When VRuAgAu [Pmmm, No. 47] is calculated with DFT-PBEsol, the calculated band gap is 0.00 eV.
We ran DD-RSH-CAM on Mg₄TeO₃ [P6₃mc, No. 186] and found that its calculated band gap is 4.33 eV.
When TiRh2 [Cmmm] (+1% biaxial strain in the (001) plane) is calculated with HISS, the calculated band gap is 0.00 eV.
We ran DFT (r2SCAN) on SrPdF₆ [R3̄, No. 148] and found that its calculated band gap is 2.72 eV.
When NiSn [P63/mmc] is calculated with HISS, the calculated band gap is 0.00 eV.
We ran r²SCAN0 on h-boron nitride and found that its calculated band gap is 6.63 eV. As measured, it has a band gap of 6.0 eV (hexagonal, direct).
When PdPt₃As₈ [R3̄, No. 148] is calculated with DFT-PBEsol, the calculated band gap is 0.00 eV.
When TiAlC [P4/nmm] is calculated with PBEsol+DMFT, the calculated band gap is 0.00 eV.
We ran r²SCAN+SOC on Y₂In₃Al₃ [Pmmm, No. 47] and found that its calculated band gap is 0.00 eV.
We ran hybrid DFT (HSE06) on antifluorite dilithium oxide and found that its calculated band gap is 6.66 eV. Measurements on it find a band gap of 8.0 eV (single crystal).
When PdAuIn [Imma, No. 74] is calculated with rVV10, the calculated band gap is 0.00 eV.
We ran r²SCAN-L on NbWTiO₉ [P3m1, No. 156] (in the unit cell of NbWIrO₉) and found that its calculated band gap is 0.00 eV.
We ran hybrid DFT (HSE06) on In₄BAs₃Sb₂ [Cm, No. 8] and found that its calculated band gap is 0.27 eV.
When Fr₂LuAgBr₆ [Fm3̄m, No. 225] (uniaxial [110] strain of +1.5%, laterally clamped) is calculated with B1WC (remark: doubtful: the step to a band edge, which was taken from another method's bands, may not hold here), the calculated band gap is 3.98 eV.
When GaSb3SeTe5 [Pm] is calculated with HSE06+D3(BJ), the calculated band gap is 0.00 eV.
When Mg₂Sc₂Cu [I4/mmm, No. 139] (uniaxial [100] strain of -1%) is calculated with r²SCAN+rVV10, the calculated band gap is 0.00 eV.
When ZnThBr6 [C2/m] is calculated with optB86b-vdW, the calculated band gap is 2.60 eV.
When Mg2Hg2SSeTe2 [Cmm2] (on the lattice of Cd2Hg2SSeTe2) is calculated with sX-LDA, the calculated band gap is 0.80 eV.
When beryllium selenide [P3̄m1, No. 164] is calculated with HSE06+D3, the calculated band gap is 3.78 eV. In the lab, BeSe (F-43m) shows a band gap of 4.0 eV.
We ran hybrid DFT (HSE06) on Mg2ZrCu4Ge [P4/mmm] and found that its calculated band gap is 0.00 eV.
We ran hybrid DFT (HSE06) on KMgSb [P63/mmc] and found that its calculated band gap is 1.58 eV.
When Al4PAs2Sb [I-42m] (+1% uniaxial strain along [100]) is calculated with DFT (r2SCAN), the calculated band gap is 1.48 eV.
We ran hybrid DFT (HSE06) on CaTi₂Ir₂ [I4/mmm, No. 139] and found that its calculated band gap is 0.00 eV.
When cubic Sr₂IrNiO₆ is calculated with rev-vdW-DF2+SOC, the calculated band gap is 0.00 eV.
When Hf₂NbCN₂ [I4mm, No. 107] is calculated with hybrid DFT (HSE06), the calculated band gap is 0.00 eV.
When Ta₄Nb₂C₃ [P3m1, No. 156] is calculated with r²SCAN+SOC, the calculated band gap is 0.00 eV.
We ran DFT (r2SCAN) on Nb₂Ir₃Pt₃ [Fmmm, No. 69] and found that its calculated band gap is 0.00 eV.
We ran r²SCAN+rVV10 on ScPdSi [P-6m2] and found that its calculated band gap is 0.00 eV. Experimentally, ScPdSi (Pnma) has a band gap of 0 eV (a metal, no gap).
When MgV2O6 [C2/m] (at 8 GPa) is calculated with DFT (r2SCAN), the calculated band gap is 2.78 eV.
We ran hybrid DFT (HSE06) on Ti₃Ru₄Pt [Pmmm, No. 47] and found that its calculated band gap is 0.00 eV.
We ran LDA+SOC on YCu2P2 [P-3m1] and found that its calculated band gap is 0.00 eV.
When V₂Zn₃ [P1̄, No. 2] is calculated with DFT (r2SCAN), the calculated band gap is 0.00 eV.